We ran rev-vdW-DF2 on the (001) surface of LaIrIn2 (space group Cmcm) (12.2 Å film) and found that its electronic density of states near the Fermi level (within about 0.2 eV) is 0.632 states/eV per atom.
When the (100) surface of La5CoAu2 (space group Pbam) (9.0 Å film) is calculated with DFT-PBEsol, the electronic density of states near the Fermi level (within about 0.2 eV) is 1.105 states/eV per atom.
We ran HSEsol on BaMg2Si2 (space group I4/mmm) and found that its electronic density of states near the Fermi level (within about 0.2 eV) is 0.131 states/eV per atom.
We ran DFT-r2SCAN on a (110) film of Au3In3Sn2 (about 10 Å thick ({110} on the underlying tetragonal axes)) and found that its electronic density of states near the Fermi level (within about 0.2 eV) is 0.358 states/eV per atom.
When a thin film exposing the (010) face of Pt5In (~12 Å thick, outermost Pt replaced by Ag) is calculated with DFT-HSE06, the electronic density of states near the Fermi level (within about 0.2 eV) is 0.410 states/eV per atom.
We ran DFT-HSE06 on IrAu8 (110) (space group I4/mmm) (film thickness 6.1 Å) and found that its electronic density of states near the Fermi level (within about 0.2 eV) is 0.373 states/eV per atom.
When the (001) surface of TiVGe (space group I4/mmm) (13.8 Å film) is calculated with optB88-vdW, the electronic density of states near the Fermi level (within about 0.2 eV) is 0.794 states/eV per atom.
We ran DFT-HSE06 on the (001) surface of YAl (space group Cmcm) (6.6 Å film) and found that its electronic density of states near the Fermi level (within about 0.2 eV) is 0.511 states/eV per atom.
We ran SOGGA on a thin film exposing the (001) face of Mg5TiIr6 (~13 Å thick ({110} of the parent cubic lattice)) and found that its electronic density of states near the Fermi level (within about 0.2 eV) is 0.564 states/eV per atom.
When the (11-20) surface of MnCuGa (space group P-6m2) (4.1 Å film) is calculated with HSEsol, the electronic density of states near the Fermi level (within about 0.2 eV) is 0.432 states/eV per atom, the degree of spin polarisation around EF is -38.46 % and the largest single-site spin moment (m_max) is 4.170 μ_B.
We ran DFT-PBEsol on the (100) surface of HfRhPtIn (space group I-4m2) (4.2 Å film) and found that its electronic density of states near the Fermi level (within about 0.2 eV) is 0.425 states/eV per atom.
When RuNi2Al3 (space group P4/mmm) is calculated with DFT (LDA), the electronic density of states near the Fermi level (within about 0.2 eV) is 0.373 states/eV per atom.
We ran r2SCAN+SOC on Ti4W (001) (space group P21/m) (film thickness 13.8 Å) and found that its electronic density of states near the Fermi level (within about 0.2 eV) is 1.316 states/eV per atom.
We ran GAM on Y3Te2Se (110) (space group I4/mmm) (film thickness 8.9 Å) and found that its electronic density of states near the Fermi level (within about 0.2 eV) is 0.554 states/eV per atom.
We ran optB88-vdW on the (001) surface of MoPt2 (space group Immm) (16.5 Å film) and found that its electronic density of states near the Fermi level (within about 0.2 eV) is 0.808 states/eV per atom.
We ran DFT-PBEsol on VRh3Ga2 (110) (space group P4/mmm) (film thickness 4.0 Å) and found that its electronic density of states near the Fermi level (within about 0.2 eV) is 0.994 states/eV per atom.
We ran DFT-HSE06 on CoPt5 (010) (space group Cmmm) (film thickness 5.8 Å) and found that its electronic density of states near the Fermi level (within about 0.2 eV) is 0.418 states/eV per atom and its largest single-site spin moment (m_max) is 2.578 μ_B.
When Ni3Al (space group P63/mmc) is calculated with DFT-r2SCAN, the electronic density of states near the Fermi level (within about 0.2 eV) is 0.810 states/eV per atom, the degree of spin polarisation around EF is -65.79 % and the largest single-site spin moment (m_max) is 0.288 μ_B. In the lab, Ni3Al (cubic Cu3Au type (L1_2), Pm-3m) shows an ordered moment of 0.075 μB (for Ni, magnetisation).
We ran BLYP on Ta3W2Mo3 (100) (space group Immm) (film thickness 8.0 Å) and found that its electronic density of states near the Fermi level (within about 0.2 eV) is 0.823 states/eV per atom.
When the (11-20) surface of Mg3La2Zn3 (space group R3m) (12.5 Å film) is calculated with DFT-r2SCAN, the electronic density of states near the Fermi level (within about 0.2 eV) is 0.581 states/eV per atom.
We ran DFT-r2SCAN on LaIrGa3 (100) (space group I4mm) (film thickness 8.6 Å) (remark: doubtful) and found that its electronic density of states near the Fermi level (within about 0.2 eV) is 0.498 states/eV per atom.
We ran DFT-r2SCAN on Sc2IrO6 (001) (space group P42/mnm) (film thickness 4.7 Å) and found that its electronic density of states near the Fermi level (within about 0.2 eV) is 0.692 states/eV per atom.
We ran r2SCAN+SOC on NbAu2 (10-10) (space group P6/mmm) (film thickness 16.0 Å) and found that its electronic density of states near the Fermi level (within about 0.2 eV) is 0.618 states/eV per atom.
We ran r2SCAN+SOC on Zr5Te4 (101) (space group I4/m) (film thickness 14.3 Å) and found that its electronic density of states near the Fermi level (within about 0.2 eV) is 0.706 states/eV per atom.
When La3Ni2Ge2 (100) (space group Immm) (film thickness 10.6 Å) is calculated with BEEF-vdW, the electronic density of states near the Fermi level (within about 0.2 eV) is 0.807 states/eV per atom.
When NbCo4Al5 (110) (space group P4/mmm) (film thickness 4.0 Å) is calculated with DFT-r2SCAN (remark: doubtful), the electronic density of states near the Fermi level (within about 0.2 eV) is 0.859 states/eV per atom.
We ran DFT-HSE06 on Ti3InAl2 (space group P4/mmm) and found that its electronic density of states near the Fermi level (within about 0.2 eV) is 0.508 states/eV per atom.
When the (001) surface of Ag4Cu5 (space group P-1) (17.5 Å film) is calculated with DFT-r2SCAN, the electronic density of states near the Fermi level (within about 0.2 eV) is 0.289 states/eV per atom.
We ran r2SCAN+SOC on ScZr5Rh6 (010) (space group Cmmm) (film thickness 13.8 Å) and found that its electronic density of states near the Fermi level (within about 0.2 eV) is 0.610 states/eV per atom.
We ran DFT-HSE06 on VWGe4 (110) (space group P4/mmm) (film thickness 4.6 Å) (remark: doubtful) and found that its electronic density of states near the Fermi level (within about 0.2 eV) is 0.446 states/eV per atom.
When Nb6MoRu (100) (space group I4/mmm) (film thickness 4.5 Å) is calculated with DFT-PBEsol, the electronic density of states near the Fermi level (within about 0.2 eV) is 1.217 states/eV per atom.
When ScPd4Ga2Al (space group R-3m) is calculated with DFT-HSE06, the electronic density of states near the Fermi level (within about 0.2 eV) is 0.344 states/eV per atom.